DFT results

| crystal | space group | case | functional | remark | result | lab value |
|---|---|---|---|---|---|---|
| AgP₂BiSe₆ | - | neutral P-on-Se antisite (P_Se) (3-fold site) in a sheet, 30-site supercell, all Δμ = 0 relative to the elemental phases | PET-OMat-S (machine-learned potential) | - | formation energy E_f 1.05 eV | - |
| ZrPI | - | neutral Zr-on-I antisite (Zr_I) in a sheet, 36-site supercell, all Δμ = 0 relative to the elemental phases | MACE-MPA-0 (machine-learned potential) | - | formation energy E_f 3.88 eV | - |
| wolframite-type MgWO4 | P2/c | (001) surface, 4.9 Å film | PET-MAD-S 1.6 (machine-learned potential) | - | surface energy σ 0.93 J m⁻² | - |
| ordered Sc₀.₅Ga₀.₅N | No. 156 | (112̄0) surface, 10.1-Å-thick slab | HSE06 hybrid DFT | - | calculated band gap 2.93 eV | - |
| FeSb2 | - | (001) film, about 8 Å thick, with Ni for the outermost Fe | AM05 | - | magnetization M 0.25 μB/atom | - |
| hexagonal La₂O₂S | No. 164 | (112̄0) surface, 6.0-Å-thick slab | PBEsol+D3 | doubtful: it includes the strain energy of another functional's geometry | surface energy σ 1.30 J m⁻² | - |
| TiSiO₄ | No. 109 | (110) surface, 6.6-Å-thick slab | GGA-PBE | - | valence band maximum below the vacuum level 7.70 eV | - |
| K2NiF4-type RuBa₂O₄ | - | (001) surface, 13.3-Å-thick slab | DFT-LDA | - | mean density of states in a window of roughly ±0.2 eV centred on EF 0.584 states/eV per atom | - |
| GaBSb2 | R3m | - | PBEsol+D3(BJ) | - | mean density of states in a window of roughly ±0.2 eV centred on EF 0.073 states/eV per atom | - |
| Sn₂Hf₄SiGeO₁₆ | No. 115 | - | MACE-MPA-0 (machine-learned potential) | - | highest Gamma-point phonon wavenumber of the calculated cell 939.5 cm-1 | - |
| Zr₃CeO₈ | No. 38 | Zr-site In (In_Zr) (site 1 of 2), 1 out of 6 | GGA-PBEsol | - | total spin magnetic moment of the cell 1 μB; largest single-site spin moment (m_max) 0.174 μB | - |
| GeSi2O6 | C2 | N substituting for O (site 2 of 3), 4.17% N | GGA-PBEsol | - | total spin magnetic moment of the cell 1 μB; largest single-site spin moment (m_max) 0.555 μB | - |
| Ru₆NbTi₅ | No. 139 | Ti-site Hf (Hf_Ti) (site 3 of 3), 20% Hf substitution | TPSS | - | mean density of states in a window of roughly ±0.4 eV centred on EF 0.508 states/eV per atom | - |
| VNbO4 | I41md | (110) surface, 9.4 Å film | r2SCAN meta-GGA | - | largest single-site spin moment (m_max) 1.464 μB | - |
| NiCoSi₄ | No. 123 | Co-site Fe (Fe_Co), 1 out of 4 | AM05 | doubtful: it includes the strain energy of another functional's geometry | substitution energy 0.38 eV | - |
| ordered Ge₀.₀₆₂₅Si₀.₉₃₇₅ | No. 38 | neutral Si vacancy defect (Vac_Si) (site 6 of 8), 32-atom host supercell | LAK | - | calculated HOMO-LUMO energy gap ΔEHL 0.000 eV | - |
| alpha-quartz SiO₂ | - | (0001) surface, 10.9-Å-thick slab | GGA-PBEsol | - | calculated band gap 3.76 eV | bulk SiO2 (quartz, P3121): band gap = 9.0 eV (approximate) |
| CoB4 | Pnnm | (010) surface, 5.3 Å film | GGA-PBEsol | - | mean density of states in a window of roughly ±0.2 eV centred on EF 0.314 states/eV per atom | - |
| Rh₃Te₄ | No. 12 | (001) surface, 11.8-Å-thick slab | GGA-PBEsol | - | mean density of states in a window of roughly ±0.2 eV centred on EF 0.729 states/eV per atom | - |
| SnO₂ | No. 154 | (0001) surface, 8.4-Å-thick slab | r²SCAN+rVV10 | - | surface energy σ 0.87 J m⁻² | - |
| Pt2Ni3 | - | (100) film, about 8 Å thick ({211} on the underlying cubic axes), with Au for the outermost Pt | optB88-vdW | - | WF 5.31 eV | - |
| MnTe | No. 194 | (112̄0) surface, 8.3-Å-thick slab | DFT-LDA | not the ground state | magnetization M 1.80 μB/atom | - |
| CuPt-ordered GaP₀.₅As₀.₅ | - | (112̄0) surface, 7.8-Å-thick slab | HSE06@PBE | - | calculated smallest direct gap 2.303 eV | GaP0.5As0.5 (alloy, F-43m): smallest direct gap = 2.04 eV (polycrystal, 1e+17 carriers per cm³, 300 K, electroreflectance) |
| VNb₄Se₈ | No. 194 | neutral Se vacancy defect (Va_Se) (3-fold site), 26-site supercell, all Δμ = 0 relative to the elemental phases | MACE-MPA-0 (machine-learned potential) | - | formation energy E_f 2.94 eV | - |
| Ta3Al2SiC5 | P1 | - | revTPSS | - | mean density of states in a window of roughly ±0.4 eV centred on EF 0.331 states/eV per atom | - |
| Hg₃S₂Se | No. 8 | - | r²SCAN+SOC | doubtful: it includes the strain energy of another functional's geometry | formation energy from the elements -0.26 eV atom⁻¹ | - |
| alpha-TiNI | No. 59 | neutral N vacancy defect (Vac_N), 24-site supercell, all Δμ = 0 relative to the elemental phases | vdW-DF-C09 | doubtful: it includes the strain energy of another functional's geometry | formation energy E_f 3.06 eV | - |
| monoclinic HfO₂ | - | (010) surface, 5.2-Å-thick slab | PBE0@PBE | - | calculated smallest direct gap 4.194 eV | bulk HfO2 (monoclinic, P21/c): smallest direct gap = 5.61 eV (powder, 300 K, diffuse reflectance) |
| Ga2SeS | P-6m2 | Sb substituting for Se, 1 in 8 | optB88-vdW | doubtful | total spin magnetic moment of the cell 0.333 μB; largest single-site spin moment (m_max) 0.142 μB | - |
| Al₂In₃ScN₆ | No. 156 | N-site O (O_N) (next to 3 Al and 1 In), 1 out of 24 | GGA-PBE | - | unit-cell edge length a 3.417 Å; c lattice constant 16.64 Å; mean dopant–neighbour distance over the 4 closest atoms 2.174 Å; relative change in volume per atom 0.661 % | - |
| AlIn₄SbAs₄ | No. 1 | - | PET-OMat-S (machine-learned potential) | - | shear modulus (VRH average) 26.21 GPa; E_Hill 66.60 GPa; highest Gamma-point phonon wavenumber of the calculated cell 317.2 cm-1; excess enthalpy over a mechanical mixture of I4̄ In₄AlSb₅ and I4̄ In₄AlAs₅ 7.725 meV atom⁻¹ | - |
| β-Sn3N4 | P63/m | - | GGA-PBE | doubtful: the gap is so narrow that the bands may be inverted | electron effective mass 0.10 m_e | - |